* γ-P3N5 [Imm2], +2.4% biaxial strain in the (001) plane, other dimensions held: revTPSS calculated band-gap energy 2.71 eV; vs measured: P3N5 (amorphous): optical gap 5.1 eV (film, approximate value)
* YBi<sub>2</sub>O<sub>4</sub>Cl [P4/mmm], uniaxially strained by +1.5% along [001]: HSE06@PBE calculated minimum direct band gap 2.915 eV
* RbAu<sub>3</sub>Se<sub>2</sub> [P-3m1], uniaxially strained by +0.75% along [0001]: GGA-PBE calculated minimum direct band gap 1.992 eV
* MoSTe [P3m1], (0001)-plane biaxial strain: +0.5%: PBE+rVV10L N(E) within ~0.4 eV of E<sub>F</sub> 0.119 states/eV per atom
* 3R-MoS<sub>2</sub>: PBE+D3(BJ) (remark: without LO-TO splitting) top zone-centre optical mode 463 cm-1; vs measured: MoS2 (P63/mmc): highest zone-centre phonon 470 cm⁻¹ (300 K, infrared reflectivity)
* B<sub>3</sub>AlN<sub>2</sub>Sb<sub>2</sub> [Pmm2]: PET-OMAD-S (machine-learned potential) formation energy 0.21 eV per atom
* TaNb<sub>2</sub>W<sub>3</sub>C<sub>5</sub> [Cm]: r²SCAN N(E) within ~0.4 eV of E<sub>F</sub> 0.370 states/eV per atom
* NaNbS<sub>2</sub> [P6<sub>3</sub>/mmc], lattice parameters set to NaNbSe<sub>2</sub> values: GGA-PBE compression modulus 38 GPa
* In<sub>3</sub>Ga<sub>2</sub>AlSb<sub>6</sub> [Cm]: PET-MAD-S 1.6 (machine-learned potential) compression modulus 45 GPa
* Bi6SSe4Te4, sheet: r²SCAN (remark: doubtful) E<sub>vac</sub> − E<sub>VBM</sub> 6.00 eV
* CaFeSi<sub>2</sub>O<sub>6</sub> [C2/c], (100)-plane biaxial strain: -1%: GGA-PBEsol maximum atom-resolved spin moment 3.390 Bohr magnetons, energy relative to the unstrained structure 1.344 meV/atom, average in-plane stress (tensile positive) -1.941 GPa
* Ga7PAs6 [R3m], -3.6% biaxial strain in the (0001) plane: GFN1-xTB (tight binding) mean atomic volume 22.6 Å³/atom
* TiNbCl<sub>6</sub> [Fm-3m]: GGA-PBEsol crystal density 2.716 g/cc, mean nearest-neighbor separation 2.371 angstrom, unit-cell parameter a 9.526 angstrom, mean distance d<sub>avg</sub> of the 6 nearest atoms from the Ti site 2.367 angstrom
* CsK [Pm-3m], (001) in-plane biaxial strain of -3%, no out-of-plane cell relaxation: r²SCAN lowest optical-branch frequency at the BZ center (negative for an imaginary mode) 54.72 cm-1
* Ge<sub>3</sub>Sn<sub>3</sub>N<sub>8</sub> [R-3m]: GGA-PBEsol unit-cell parameter a 6.121 angstrom, c-axis lattice parameter 14.97 angstrom, crystal density 7.037 g/cc, mean nearest-neighbor separation 1.976 angstrom
* PbSi<sub>2</sub>CGe<sub>2</sub> [P3m1]: GGA-PBE mean atomic volume 19.2 Å³/atom
* Cu<sub>2</sub>CdSnO<sub>4</sub> [P-3m1], at 2 gigapascals: PET-OMat-S+D3(BJ) (machine-learned potential) mean atomic volume 12.5 Å³/atom
* ilmenite-type CaSnO<sub>3</sub>, at 3 gigapascals: rigid-ion Morse (force field) mean atomic volume 13.1 Å³/atom; vs measured: CaSnO3 (R-3) at ambient pressure: volume 13.29 Å³/atom (diffraction)
* InGaSeS [P3m1], at 4 GPa: PBE+D3(BJ) direction-averaged hole mass m<sub>h</sub> (harmonic mean) 0.234 m₀
* VZrC<sub>2</sub> [P4/mmm]: GGA-PBE ⟨ρλ⟩ (orientational average) 10.57 10⁻¹⁶ Ω m², resistivity–mean free path product in the basal plane 12.84 10⁻¹⁶ Ω m², ρ<sub>0</sub> × λ (∥ c) 7.818 10⁻¹⁶ Ω m², Poisson's ratio from the Hill-averaged bulk and shear moduli 0.214, longitudinal wave speed c<sub>L</sub> in a polycrystal 8.702 km s⁻¹, aggregate shear-wave velocity V<sub>S</sub> 5.250 km s⁻¹
* MoFe [Cmme], uniaxially strained by +1% along [100]: GGA-PBEsol unit-cell parameter a 3.134 angstrom, lattice parameter b 4.155 angstrom, c-axis lattice parameter 8.173 angstrom, crystal density 9.474 g/cc, mean nearest-neighbor separation 2.487 angstrom, min. Mo–1NN distance 2.567 angstrom; vs measured: unstrained MoFe (P42/mnm): density 9 g/cm³
* ZnIn<sub>2</sub>SiO<sub>6</sub> [R-3], (0001)-plane biaxial strain: +3%: GGA-PBE (remark: doubtful) direction-averaged hole mass m<sub>h</sub> (harmonic mean) 2.148 m₀
* Ga<sub>2</sub>PAs [P-4m2], lattice parameters set to Al<sub>2</sub>PAs values: PET-MAD-S 1.6 (machine-learned potential) c<sub>44</sub> 57.04 GPa, Poisson's ratio from the Hill-averaged bulk and shear moduli 0.228, longitudinal wave speed c<sub>L</sub> in a polycrystal 5.189 km s⁻¹, aggregate shear-wave velocity V<sub>S</sub> 3.081 km s⁻¹, Debye characteristic temperature from elastic data 364.1 K
* AlBAs<sub>2</sub> [R3m]: SevenNet-l3i5 (machine-learned potential) compression modulus 73 GPa